CsNaPb2Br6 [P4/mmm, no. 123], under an applied pressure of 3 GPa / DFT (PBEsol) / volume per atom 35.8 Å^3/atom
Pb2HfSnO6 [I4/m, no. 87], -0.8% isotropic strain within the (100) plane / DFT (PBEsol) / strain energy 1.827 meV atom⁻¹ / average in-plane stress (tensile positive) -2.495 GPa
Ga2Al2N3As [P3m1, no. 156], in the Ga2Al2N3P lattice / DFT (PBEsol) / electronic density of states near the Fermi level (within about 0.2 eV) 0.133 states/eV per atom
Cu2OS [P-6m2, no. 187], under an applied pressure of 10 GPa / AM05 / volume per atom 10.9 Å^3/atom
La2ScTiO6 [P4/mmm] / SevenNet-l3i5 (machine-learned potential) / softest optical mode frequency at q = 0 (negative if unstable) -109.0 1/cm
Ge2SiN4 [Cc], +1.12% shear strain between [010] and [001] / HSE06@PBE / calculated lowest direct bandgap 4.276 eV
NbNiAl2 [Fm-3m, no. 225], under an applied pressure of 4.5 GPa / DFT (PBE) / volume per atom 14.2 Å^3/atom
ReNiSb [F-43m, no. 216] / RPBE / softest optical mode frequency at q = 0 (negative if unstable) 125.4 1/cm
CdHg4Te5 [Imm2, no. 44] / SevenNet-l3i5 (machine-learned potential) / volume per atom 36.8 Å^3/atom
YGaN2 [Pmc21] / HSE06@PBE / calculated Eg 2.31 eV
L12 MnNi3 [Pm-3m, no. 221] / DFT (r2SCAN) / mass per unit volume 8.588 g/cc / average nearest-neighbour interatomic distance 2.509 angstrom / cell parameter a 3.548 angstrom / average Ni-site bond length (12 nearest neighbors) 2.509 angstrom [observed: a = 3.59 Å (295 K)]
InS [Pnnm, no. 58], +3.6% isotropic strain within the (100) plane / PBE0 / calculated lowest direct bandgap 2.658 eV [observed: unstrained InS (orthorhombic, Pnnm): smallest direct gap = 2.58 eV (single crystal, 10 K, optical absorption)]
Co4PtGe [P-6m2, no. 187] / DFT (r2SCAN) / volume per atom 12.4 Å^3/atom
HfZrTa2Se8 [P2/m, no. 10] / rev-vdW-DF2 / volume per atom 23.3 Å^3/atom
Ba2PbSnO6 [P4/mmm] / DFT (PBE) (remark: without LO-TO splitting) / highest-frequency Γ mode without LO–TO splitting 642 1/cm
MoSSe, 2D slab, biaxially strained in plane by +1% / PBE0@PBE / electron affinity (EA) 3.58 eV